DFT results

formula & space group & case & method & calculated E$_{g}$ [eV] & experimental value \\
\hline
C$_{10}$H$_{15}$N$_{3}$O$_{8}$ & P1 & - & revTPSS & 4.54 & - \\
RbCrS2 & C2/c & on the lattice of RbCrSe2 & DFT (PBEsol) & 0.15 & - \\
Pt$_{2}$Cu$_{3}$Al$_{5}$ & P4/mmm & under uniaxial strain of +3.6% in the [110] direction & HSE06 hybrid DFT & 0.00 & - \\
GeSn$_{3}$ & Pmmn & - & r2SCAN meta-GGA & 0.00 & - \\
ZrAu3 & Pmmn & +1.5% biaxial strain in the (010) plane & DFT (PBEsol) & 0.00 & - \\
C$_{6}$H$_{10}$O$_{6}$ & C2 & - & TASK & 5.38 & - \\
TaSn$_{2}$S$_{6}$ & R$\bar{3}$ & keeping the VSn$_{2}$S$_{6}$ lattice & HSE06+D3(BJ) & 0.00 & - \\
Ga4TeS3 & P1 & - & PBEsol+D3(BJ) & 0.96 & - \\
Cd4MnPd5 & P4/mmm & spins ferromagnetic & HSE06 hybrid DFT & 0.00 & - \\
K$_{2}$InScI$_{6}$ & R3 & - & HSE06 hybrid DFT & 2.88 & - \\
Bi$_{2}$S$_{3}$ & R$\bar{3}$c & - & DFT (PBEsol) & 0.96 & Bi2S3 (Pnma): band gap 1.3 eV (direct) \\
In$_{3}$Sc$_{2}$P$_{5}$ & R$\bar{3}$m & - & vdW-DF-cx & 0.00 & - \\
Ir$_{2}$Co$_{3}$ & I4/mmm & - & DFT (PBEsol) & 0.00 & - \\
Y$_{2}$C electride & R$\bar{3}$m & (10$\bar{1}$0) in-plane biaxial strain of -1.5% & BEEF-vdW & 0.00 & unstrained Y2C (R-3m): band gap 0 eV (metallic, no gap) \\
PbSnO$_{3}$ & C2/m & (001) in-plane biaxial strain of -0.75% & HSE06 hybrid DFT & 3.02 & unstrained PbSnO3 (Fd-3m): band gap 2.8 eV (powder, UV-vis diffuse reflectance) \\
Al4B3P7 & Imm2 & - & SCAN & 1.07 & - \\
V$_{3}$TaS$_{2}$Se$_{4}$Te$_{2}$ & P3m1 & keeping the W$_{3}$TaS$_{2}$Se$_{4}$Te$_{2}$ lattice & r²SCAN+D3(BJ) & 0.00 & - \\
Ge$_{13}$SiC$_{2}$ & Cm & -3% [001] uniaxial strain, lateral dimensions fixed & r2SCAN meta-GGA & 0.00 & - \\
V$_{2}$MoSe$_{6}$ & P$\bar{1}$ & - & r2SCAN meta-GGA & 0.00 & - \\
SrCaSe$_{4}$ & P4/nbm & keeping the SrCaTe$_{4}$ lattice & GW (G0W0@r²SCAN) & 2.28 & - \\
La$_{3}$Au$_{2}$ & R$\bar{3}$c & - & HSE06 hybrid DFT & 0.00 & - \\
Fe2Ni9Ge & P4/mmm & - & r2SCAN meta-GGA & 0.00 & - \\
SrHOCl & P6$_{3}$mc & - & sX-LDA & 6.00 & - \\
Ba6Bi3N2 & I4/mmm & -2% uniaxial strain along [110] & r2SCAN meta-GGA & 0.00 & - \\